With HSE06 hybrid DFT, we obtain for IrRhNiAg (Cmm2) an electronic DOS in a window of about ±0.2 eV centered on the Fermi energy of 0.460 states/eV per atom, a spin polarization around the Fermi energy of -23.70 % and a maximum atom-resolved spin moment of 1.275 Bohr magnetons.

Calculations on Sr6AlInO2 (Fm-3m) (-0.75% biaxial strain in the (001) plane) with DFT (PBEsol) yield an electronic DOS in a window of about ±0.2 eV centered on the Fermi energy of 0.972 states/eV per atom, an energy relative to the unstrained structure of 0.389 meV/atom and an average in-plane stress (σ_xx + σ_yy)/2 (tensile > 0) of -0.330 GPa.

With HSE12s, we obtain for Ta2PdSb3 (P-4m2) an electronic DOS in a window of about ±0.2 eV centered on the Fermi energy of 0.506 states/eV per atom.

Calculations on Ti2ZnGa (P4/mmm) (+1.2% biaxial strain in the (001) plane) with r2SCAN meta-GGA yield an electronic DOS in a window of about ±0.2 eV centered on the Fermi energy of 0.806 states/eV per atom, a mean Fermi velocity ⟨v_F⟩ of 2.580 10⁵ m/s, an energy relative to the unstrained structure of 1.103 meV/atom and an average in-plane stress (σ_xx + σ_yy)/2 (tensile > 0) of 1.278 GPa.

Calculations on Eu2Co3RuSi4 (C222) (+1% uniaxial strain along [010]) with DFT (PBEsol) yield an electronic DOS in a window of about ±0.2 eV centered on the Fermi energy of 1.166 states/eV per atom, a spin polarization around the Fermi energy of 62.39 %, a maximum atom-resolved spin moment of 6.606 Bohr magnetons, an energy relative to the unstrained structure of 0.652 meV/atom and a longitudinal stress in uniaxial tension (+) or compression (−) of 1.393 GPa.

In the lab, Nb (Im-3m) shows a shear modulus of 38 GPa (annealed), a Poisson's ratio of 0.38 (annealed) and a longitudinal speed of sound of 5068 m/s (293 K). In the lab, Nb (bcc, Im-3m) shows a Young's modulus of 104.9 GPa. With HSE06 hybrid DFT, we obtain for Nb (Fd-3m) an electronic DOS in a window of about ±0.2 eV centered on the Fermi energy of 0.799 states/eV per atom, a Hill shear modulus of 46.45 GPa, an aggregate Young's modulus Y (VRH) of 128.6 GPa, an E − E_bcc of 123.2 meV/atom, a Poisson's ratio (Hill) of 0.385 and a polycrystalline P-wave velocity of 5.453 km/s.

Calculations on gamma-MoC (P-6m2) (+1% uniaxial strain along [1-100]) with DFT (PBEsol) yield an electronic DOS in a window of about ±0.2 eV centered on the Fermi energy of 0.213 states/eV per atom, a mean Fermi velocity ⟨v_F⟩ of 5.673 10⁵ m/s, an energy relative to the unstrained structure of 1.890 meV/atom and a longitudinal stress in uniaxial tension (+) or compression (−) of 5.831 GPa.

With DFT-LDA, we obtain for Ta3Ir4Ag (P4/mmm) an electronic DOS in a window of about ±0.2 eV centered on the Fermi energy of 0.763 states/eV per atom.

Calculations on Y2Mn2Ga2B (C2/m) (+0.5% biaxial strain in the (100) plane) with r²SCAN+SOC yield an electronic DOS in a window of about ±0.2 eV centered on the Fermi energy of 0.586 states/eV per atom.

With rev-vdW-DF2, we obtain for HfSe3 (P2_1/m) (-1% uniaxial strain along [100]) an electronic DOS in a window of about ±0.2 eV centered on the Fermi energy of 0.137 states/eV per atom, an energy relative to the unstrained structure of 0.882 meV/atom and a longitudinal stress in uniaxial tension (+) or compression (−) of -1.082 GPa.

With r2SCAN meta-GGA, we obtain for LaHf (Pm-3m) (remark: doubtful) an electronic DOS in a window of about ±0.2 eV centered on the Fermi energy of 1.232 states/eV per atom and a mean Fermi velocity ⟨v_F⟩ of 3.053 10⁵ m/s.

Calculations on T′-La2CuO4 (I4/mmm) (+5.4% shear strain between [001] and [110]) with r2SCAN meta-GGA yield an electronic DOS in a window of about ±0.2 eV centered on the Fermi energy of 0.109 states/eV per atom, an energy relative to the unstrained structure of 6.173 meV/atom and a stress in shear of 2.554 GPa.

Experimentally, unstrained FeTe (P4/nmm) has an ordered moment of 2 μB (for Fe). Calculations on FeTe (Fm-3m) (on the lattice of GaTe) with r2SCAN meta-GGA yield an electronic DOS in a window of about ±0.2 eV centered on the Fermi energy of 2.506 states/eV per atom, a mean Fermi velocity ⟨v_F⟩ of 1.352 10⁵ m/s, a spin polarization around the Fermi energy of -83.37 % and a maximum atom-resolved spin moment of 3.424 Bohr magnetons.

With mBEEF, we obtain for URuGa (P-62m) (+2.25% uniaxial strain along [0001]) an electronic DOS in a window of about ±0.2 eV centered on the Fermi energy of 1.577 states/eV per atom, a spin polarization around the Fermi energy of 52.88 % and a maximum atom-resolved spin moment of 1.957 Bohr magnetons.

Calculations on Pt8AgAu (P2/m) with SCAN yield an electronic DOS in a window of about ±0.2 eV centered on the Fermi energy of 1.263 states/eV per atom.

With DFT (PBEsol), we obtain for Fe4Ni3 (I4/mmm) (-2.4% uniaxial strain along [001]) (remark: doubtful: the average over energy may be far from the value at the Fermi level itself, and can even change the other way) an electronic DOS in a window of about ±0.2 eV centered on the Fermi energy of 0.949 states/eV per atom and a spin polarization around the Fermi energy of -15.45 %.

Calculations on MnRhTe (F-43m) with DFT (PBEsol) yield an electronic DOS in a window of about ±0.2 eV centered on the Fermi energy of 0.420 states/eV per atom, a mean Fermi velocity ⟨v_F⟩ of 4.917 10⁵ m/s, a spin polarization around the Fermi energy of 93.96 %, a Hill shear modulus of 28.20 GPa, an aggregate Young's modulus Y (VRH) of 78.84 GPa and a second-order elastic constant C11 of 156.7 GPa.

In experiments on unstrained La2NiO4 (P42/ncm), the ordered moment is 1.7 μB (for Ni, roughly). Calculations on K2NiF4-type La2NiO4 (+3% uniaxial strain along [001]) with DFT (PBEsol) (remark: not the ground state) yield an electronic DOS in a window of about ±0.2 eV centered on the Fermi energy of 0.311 states/eV per atom, a spin polarization around the Fermi energy of -67.50 % and a maximum atom-resolved spin moment of 0.264 Bohr magnetons.

With MVS, we obtain for TiV3In2Si2 (P3m1) an electronic DOS in a window of about ±0.2 eV centered on the Fermi energy of 0.573 states/eV per atom, a spin polarization around the Fermi energy of 19.63 % and a maximum atom-resolved spin moment of 0.762 Bohr magnetons.

With MS-B86bl, we obtain for Sr6In2O (Fm-3m) an electronic DOS in a window of about ±0.2 eV centered on the Fermi energy of 1.151 states/eV per atom.

Calculations on LaRuOsSi2 (I-4m2) with r2SCAN meta-GGA yield an electronic DOS in a window of about ±0.2 eV centered on the Fermi energy of 0.405 states/eV per atom, a Hill shear modulus of 83.81 GPa, an aggregate Young's modulus Y (VRH) of 207.6 GPa, a second-order elastic constant C11 of 273.4 GPa, a second-order elastic constant C12 of 120.5 GPa and a second-order elastic constant C13 of 72.43 GPa.

Calculations on LaZnPb (P6_3mc) with rMS-RPBEl yield an electronic DOS in a window of about ±0.2 eV centered on the Fermi energy of 0.639 states/eV per atom.

Calculations on Cu4In2Sn (R-3m) with vdW-DF-cx (remark: doubtful) yield an electronic DOS in a window of about ±0.2 eV centered on the Fermi energy of 0.256 states/eV per atom.

With SOGGA, we obtain for ZrGe (Pnma) an electronic DOS in a window of about ±0.2 eV centered on the Fermi energy of 0.233 states/eV per atom.